formula  symmetry  system  theory  remark  result  experimental value
chalcopyrite GaCuSe2(110) slab  -  4.0 Å film  hybrid DFT (HSE06)  -  ionization potential (IP) 6.2 eV  -
In2SeS  R3m  two-dimensional structure, 1 layer  PBE+D3(BJ)  doubtful  ionization potential (IP) 6.3 eV  -
Na3AlP2  Ibam  Te substituting for P, 25% Te  DFT (LDA)  -  computed maximum gap around the Fermi energy 1.232 eV; computed electronic gap between occupied and empty levels 0.000 eV  -
MoWC2  Pmm2  neutral vacant C site (next to 4 Mo and 2 W), 32-atom cell, from the pure elements  PET-OMat-S (machine-learned potential)  -  ΔEf 2.4 eV  -
SnSi5  P3m1  Ga-on-Si substitution (site 1 of 5), 1 in 20  DFT (LDA)  -  computed electronic gap between occupied and empty levels 0.000 eV  -
wurtzite CdS  P63mc  (10-10) surface, 3.6 Å film  DFT-PBE  -  surface energy 0.2 J/m²  -
GaInSeTe  C2  -  DFT-PBEsol  doubtful: it includes the strain energy of another functional's geometry  formation energy from the elements -0.3 eV atom⁻¹  -
ferroelectric LiTaO3  R3c  (11-20) surface, 5.1 Å film  DFT-PBEsol  -  surface energy 1.1 J/m²  -
NiCoGeSi(001) slab  P2_1  13.6 Å film  DFT-PBE  -  work function Φ 4.3 eV  -
Rh3Co2Al5  C2/m  (100) surface, 6.0 Å film  DFT (r2SCAN)  -  computed E_gap 0.0 eV  -
MoWS2Te2  P-6m2  neutral interstitial H atom, 24-atom cell  hybrid DFT (HSE06)  -  computed maximum gap around the Fermi energy 0.468 eV; computed electronic gap between occupied and empty levels 0.000 eV; net spin magnetic moment per cell 1 Bohr magnetons; maximum site-projected spin moment 0.241 Bohr magnetons  -
tetragonal BaO2(001) slab  I4/mmm  13.5 Å film  LAK  -  ionization potential (IP) 4.7 eV  -
Ge3Sn2SiN8  C2  -  HSE06@PBE  -  computed E_gap 2.4 eV  -
Ruddlesden-Popper ZrBa2O4(001) slab  I4/mmm  13.4 Å film  rigid-ion Morse (force field)  -  surface energy 0.6 J/m²  -
Cr2BaAs2  I4/mmm  -  DFT-PBEsol  not the ground state  a-axis lattice constant 3.961 angstrom; length of lattice vector c 13.03 angstrom; mass density 6.354 g/cm3; mean nearest-neighbor separation 2.602 angstrom; separation of the closest pair of atoms 2.408 angstrom  a = 3.95, c = 13.605 Å (ThCr2Si2 type tetragonal, 2 K, powder neutron diffraction)
SnPbSeTe  P4/nmm  (100) surface, 4.4 Å film  hybrid DFT (HSE06)  -  computed E_gap 1.6 eV  -
Al4CuTi(100) slab  P4/nmm  8.1 Å film  DFT-PBE  -  computed E_gap 0.0 eV  -
antifluorite Mg2Ge  Fm-3m  neutral antisite Ge on the Mg sublattice, 24-atom cell, Ge-rich  MACE-MPA-0+D3(BJ) (machine-learned potential)  -  ΔEf 1.0 eV  -
Sn2S3Te  P3m1  P substituting for Te, 1 in 4  PBE+D3(BJ)  -  mean density of states in a window of roughly ±0.4 eV centred on EF 0.207 states/eV per atom  -
Na6ZnS4  P63mc  -  PET-OMat-S (machine-learned potential)  -  formation energy from the elements -1.1 eV atom⁻¹  -
NbVO4(110) slab  I4_1md  7.0 Å film  SevenNet-l3i5 (machine-learned potential)  -  surface energy 0.9 J/m²  -
BaPCl  Cc  S-on-Cl substitution, under -3% of biaxial strain in the (001) plane (on the ordered crystal's own axes), 25% S  DFT-PBEsol  doubtful  net spin magnetic moment per cell 0.308 Bohr magnetons; maximum site-projected spin moment 0.077 Bohr magnetons  -
Sn2Ti2S5Se3  Pm  -  PET-OMAD-S (machine-learned potential)  doubtful: it includes the strain energy of another functional's geometry  formation energy from the elements -0.8 eV atom⁻¹  -
HgCr2S4  I41/amd  Sb substituting for Hg, 1 in 4  DFT-PBEsol  -  a-axis lattice constant 7.231 angstrom; length of lattice vector c 10.20 angstrom; mean dopant–neighbour distance over the 4 closest atoms 2.578 angstrom; lattice volume change on a per-atom basis 1.520 %  -
Cs2K2Ag2SbBi  Pm  -  DFT (LDA)  -  me* 0.19 m0  -
ε-FeSi(001) slab  P2_13  8.8 Å film  DFT-PBEsol  doubtful  surface energy 2.7 J/m²  -
SiO2(100) slab  I4_1/amd  7.1 Å film  DFT-PBEsol  -  CBM depth below vacuum 2.9 eV  SiO2 (amorphous): electron affinity 0.9 eV (298 K)
WMoTe3S  -  sheet  DFT-PBEsol  -  computed E_gap 0.0 eV  -
Li3Cl2I(110) slab  I4/mmm  13.7 Å film  PBE0@PBE  -  CBM depth below vacuum 0.9 eV  -
Sn8AuPd  -  (010) surface slab, about 12 Å thick (on the ordered crystal's own axes), with Sb for the outermost Sn  DFT-PBEsol  doubtful  mean density of states in a window of roughly ±0.2 eV centred on EF 0.493 states/eV per atom  -
AlB3P4  P-43m  -  AM05  -  excess enthalpy over a mechanical mixture of F-43m BP and F-43m AlP 247.9 meV/atom  -
CsCl-type CsBr  Pm-3m  Te-on-Br substitution, 1 in 16  DFT-PBEsol  -  a-axis lattice constant 4.267 angstrom; mean dopant–neighbour distance over the 8 closest atoms 3.775 angstrom; lattice volume change on a per-atom basis 1.485 %  -